1. SnTe2, sheet: GGA-PBEsol average distance from each atom to its closest neighbor 2.935 angstrom, distance between the outermost atomic planes 3.557 angstrom, a 4.045 angstrom, mean bond length between the Te site and its 3 nearest neighbours 2.935 angstrom
2. neodymium oxytelluride (Nd₂O₂Te) in P3̄m1: MACE-MPA-0 (machine-learned potential) mean atomic volume 21.4 Å^3/atom [experimental value: Nd2O2Te (I4/mmm): volume 20.75 Å³/atom (diffraction)]
3. PbGeCSe in P3m1: rev-vdW-DF2 formation energy 0.35 eV per atom
4. silver chromium disulfide (AgCrS₂) in R3m, +1% isotropic strain within the (0001) plane: GGA-PBEsol lattice strain perpendicular to the (0001) planes -0.782 %
5. HfZrGe2O8 in P2, +1% biaxial strain in the (100) plane: r²SCAN a 5.382 angstrom, unit-cell edge length b 5.502 angstrom, unit-cell edge length c 5.679 angstrom, density 6.114 g cm⁻³, average distance from each atom to its closest neighbor 1.911 angstrom, shortest bond length from Hf to its first coordination sphere 2.036 angstrom
6. Cu2MnGaSe4 in I-4, +1.6% biaxial strain in the (001) plane: PET-OMat-S (machine-learned potential) mean atomic volume 22.6 Å^3/atom
7. K2NiF4-type distrontium stannate in I4/mmm, -1.2% isotropic strain within the (100) plane: GGA-PBEsol calculated Eg 2.95 eV [experimental value: unstrained Sr2SnO4 (Cmce): optical gap 4.6 eV (roughly, at an unstated temperature, by optical absorption)]
8. TiNbC2 in P-6m2: GGA-PBE formation energy -0.20 eV per atom
9. face-centered cubic yttrium: GGA-PBEsol C44 34.89 GPa
10. Pb2ZrNbO6 in I4mm: SCAN mean density of states in a window of roughly ±0.2 eV centred on EF 0.404 states/eV per atom
11. beryllium monoxide (BeO) in P4₂/mnm, -1% isotropic strain within the (001) plane: GGA-PBEsol minimum optical phonon frequency ω_min at the Γ point (imaginary modes negative) 175.7 1/cm, average high-frequency dielectric constant 3.045 [experimental value: unstrained BeO (wurtzite, P63mc): electronic permittivity 2.95]
12. BVO4 in Cmmm, at 15 GPa: GGA-PBEsol a 5.824 angstrom, unit-cell edge length b 6.095 angstrom, unit-cell edge length c 2.534 angstrom, density 4.643 g cm⁻³, average distance from each atom to its closest neighbor 1.708 angstrom
13. LaLuAl2O6 in I-42m, +1% uniaxial strain along [110]: r²SCAN0+D4 calculated Eg 6.49 eV
14. GaYN₂ in P3m1, at the lattice parameters of InGaN₂: GGA-PBEsol harmonic average of the effective mass of holes over crystal directions 1.425 m₀
15. Cu8S7Se in P3m1: GGA-PBE (remark: doubtful: it includes the strain energy of another functional's geometry) formation energy -0.14 eV per atom
16. Ge5Si in P-3m1: r²SCAN compression modulus 76 GPa
17. ordered Hf₀.₅Ti₀.₅NbC₂ in C2/m, -0.5% isotropic strain within the (100) plane: r²SCAN maximum first-shell Ti–neighbour separation r_max 2.221 angstrom, lattice strain perpendicular to the (100) planes 0.299 %
18. Al3N2P in P3m1: GGA-PBEsol density 2.939 g cm⁻³, average distance from each atom to its closest neighbor 1.968 angstrom, a 3.291 angstrom, unit-cell edge length c 8.431 angstrom, mean first-shell distance ⟨R⟩ for the Al site 1.959 angstrom
19. ordered Ba₀.₅Sr₀.₅ZrO₃ in Pmm2: GGA-PBEsol mean atomic volume 14.4 Å^3/atom
20. Cu2AlSe2 in I4/mmm: GGA-PBEsol mean atomic volume 17.2 Å^3/atom
21. Hf₂LaKO₆ in Amm2: MACE-MPA-0 (machine-learned potential) minimum optical phonon frequency ω_min at the Γ point (imaginary modes negative) -30.72 1/cm
22. InScYN₃ in P3m1, [112̄0], [0001] shear strain component = +1.2%: GGA-PBE calculated Eg 1.18 eV
23. SnPbO3 in Amm2: HSE calculated smallest direct gap 4.606 eV [experimental value: SnPbO3 (Fd-3m): band gap 2.8 eV (powder, UV-vis diffuse reflectance)]
24. ordered Ta₀.₅Nb₀.₅W₂ in F4̄3m: r²SCAN mean density of states in a window of roughly ±0.2 eV centred on EF 0.883 states/eV per atom
25. nickel digermanide (NiGe₂) in Cmce: r²SCAN a 10.83 angstrom, unit-cell edge length b 5.736 angstrom, unit-cell edge length c 5.724 angstrom, density 7.617 g cm⁻³, average distance from each atom to its closest neighbor 2.483 angstrom [experimental value: a = 10.83, b = 5.763, c = 5.762 Å (on the paper's own axes)]
26. Li2NiZrO4 in C2/m, -2.4% uniaxial strain along [010], other dimensions held: GGA-PBE average electron effective mass 2.41 m₀
27. wolframite-type scandium orthoniobate in P2/c, +2% (001) biaxial strain, out-of-plane dimension fixed: PET-OMAD-S (machine-learned potential) E_strained − E_unstrained 10.81 meV atom⁻¹, avg. in-plane stress (+ = tension) 7.177 GPa
28. C40 vanadium disilicide in P6₄22, -3% isotropic strain within the (101̄0) plane: r²SCAN mean density of states in a window of roughly ±0.2 eV centred on EF 0.495 states/eV per atom, E_strained − E_unstrained 37.45 meV atom⁻¹, avg. in-plane stress (+ = tension) -16.96 GPa
29. Cs2CdPbBr6 in Fm-3m, +1% biaxial strain in the (001) plane: HSE calculated smallest direct gap 3.481 eV
30. ZnMg₂O₃ in I4/mmm, +1.6% isotropic strain within the (001) plane: GGA-PBEsol minimum optical phonon frequency ω_min at the Γ point (imaginary modes negative) 153.0 1/cm, average high-frequency dielectric constant 3.875, zero-frequency electronic refractive index (directional average) 1.968, optical anisotropy Δn (ne − no) -0.044
31. rock salt indium mononitride, -0.75% isotropic strain within the (001) plane: GGA-PBEsol density 8.581 g cm⁻³, average distance from each atom to its closest neighbor 2.308 angstrom, shortest bond length from In to its first coordination sphere 2.308 angstrom, maximum first-shell In–neighbour separation r_max 2.341 angstrom, lattice strain perpendicular to the (001) planes 0.669 % [experimental value: unstrained InN (P63mc): density 6.8 g/cm³ (298 K)]
32. ordered CdTe₀.₅Se₀.₅ in Cm, uniaxial ε_[010] = +3%, ε⊥ = 0: r²SCAN average distance from each atom to its closest neighbor 2.735 angstrom, shortest bond length from Cd to its first coordination sphere 2.679 angstrom, maximum first-shell Cd–neighbour separation r_max 2.857 angstrom